Simulation summary

hcp Mg (P63/mmc) by DFT-PBE => volume 22.9 Å³/atom [measured: volume = 23.79 Å³/atom (diffraction)]
cubic Y3LuPt4Sb4 (P-43m, cubic) by DFT-PBEsol => volume 23.0 Å³/atom
α-ditantalum carbide, P = 9 GPa by rev-vdW-DF2 => volume 13.3 Å³/atom [measured: Ta2C (P-3m1) at ambient pressure: volume = 13.77 Å³/atom (293 K, diffraction)]
tetragonal beryllium monoxide (BeO) (P4_2/mnm, tetragonal) by PET-OMat-S (machine-learned potential) => volume 7.3 Å³/atom [measured: volume = 6.97 Å³/atom (diffraction)]
BAl2AsSb2 (I-4m2) by PET-OMAD-S+D3(BJ) (machine-learned potential) => volume 22.4 Å³/atom
tetragonal ordered Cd0.5Zn0.5Se (P-4m2, tetragonal), P = 6 GPa by PBEsol+D3 => volume 22.5 Å³/atom
tetragonal ordered Hf0.5Ti0.5N (P4/mmm, tetragonal), superlattice period 1 + 1 by DFT-PBEsol => volume 10.5 Å³/atom
cubic caesium auride (CsAu) (Pm-3m, cubic) by PBEsol+D3(BJ) => volume 33.0 Å³/atom [measured: volume = 38.71 Å³/atom (diffraction)]
alpha-aluminum trihydride, ε_biax = -1% in the (10-10) plane by DFT-r2SCAN => volume 8.1 Å³/atom [measured: unstrained AlH3 (Pnnm): volume = 9.52 Å³/atom (293 K, diffraction)]
tetragonal titanium orthosilicate (TiSiO4) (I-4m2, tetragonal) by rigid-ion Morse (force field) => volume 10.2 Å³/atom
tetragonal Ga2BAs2Sb (I-4m2, tetragonal) by optB88-vdW => volume 22.6 Å³/atom
Ge2STe (R3m), +1.5% biaxial strain in the (0001) plane by DFT (LDA) => volume 22.6 Å³/atom
zinc blende indium monoarsenide, P = 3 GPa by DFT-PBEsol => volume 26.9 Å³/atom [measured: InAs (F-43m) at ambient pressure: volume = 27.79 Å³/atom (diffraction)]
3R-CaSi2 (R-3m) by DFT-r2SCAN => volume 22.4 Å³/atom [measured: CaSi2 (P-3m1): volume = 22.25 Å³/atom (diffraction)]
tetra-auricupride (AuCu), P = 9 GPa by EAM (force field) (remark: doubtful: it relaxed to a cell whose proportions differ from the given one's by over 8%) => volume 13.6 Å³/atom [measured: AuCu (P4/mmm) at ambient pressure: volume = 14.39 Å³/atom (diffraction)]
rock-salt SrTe (Fm-3m), +2.4% biaxial strain in the (110) plane by DFT-PBE => volume 39.2 Å³/atom
cubic La3YAs4 (Pm-3m, cubic) by DFT-PBEsol => volume 27.4 Å³/atom
half-Heusler TiNiSi, P = 5 GPa by DFT-r2SCAN => volume 13.8 Å³/atom [measured: TiNiSi (Pnma) at ambient pressure: volume = 13.19 Å³/atom (diffraction)]
hexagonal lanthanum oxysulphide by PET-OMAD-S (machine-learned potential) => volume 19.6 Å³/atom [measured: volume = 19.70 Å³/atom (diffraction)]
zinc blende ZnSe, ε_biax = -1.5% in the (001) plane by AM05 => volume 22.9 Å³/atom [measured: unstrained ZnSe (F-43m): volume = 22.76 Å³/atom (diffraction)]
wurtzite zinc monosulfide, P = 10 GPa by PET-OMAD-S (machine-learned potential) => volume 17.3 Å³/atom [measured: ZnS (P63mc) at ambient pressure: volume = 19.81 Å³/atom (diffraction)]
cubic AuIn2 (Fm-3m, cubic), -1% uniaxial deformation along [001] by DFT-PBEsol => volume 23.3 Å³/atom [measured: unstrained AuIn2 (Fm-3m): volume = 22.91 Å³/atom (diffraction)]
BN (P-6m2) by DFT (LDA) => volume 8.5 Å³/atom [measured: BN (F-43m): volume = 5.91 Å³/atom (diffraction)]
zinc blende aluminium arsenide by PBE+D4 => volume 22.8 Å³/atom [measured: volume = 22.67 Å³/atom (diffraction)]